First-principles data

Compound  Space group  System  Method  Result  measured
Zn3Sb2O6  P21/c  -  DFT-PBEsol  bulk elastic modulus 22 GPa  -
trigonal MoZnInF₆  P312  point defect Hᵢ[0], 27-site supercell  DFT-PBEsol  total spin moment per cell 8 Bohr magnetons; maximum local spin moment 1.913 Bohr magnetons  -
tetragonal ScFeC₂  P4/nmm  (100) face, 6.6 Å thick layer  DFT-PBEsol  DOS within ~0.2 eV of EF 0.643 states/eV per atom; spin polarisation near the Fermi level -48.91 %; maximum local spin moment 1.730 Bohr magnetons  -
La4Ti3O12  R-3  Bi substituting for Ti (site 2 of 2), 1 in 6  DFT-HSE06  calculated maximum gap around the Fermi energy 1.836 eV; calculated highest occupied to lowest unoccupied eigenvalue gap 1.228 eV; total spin moment per cell 1 Bohr magnetons; maximum local spin moment 0.177 Bohr magnetons  undoped La4Ti3O12 (R-3): band gap = 3.95 eV (powder, diffuse reflectance onset)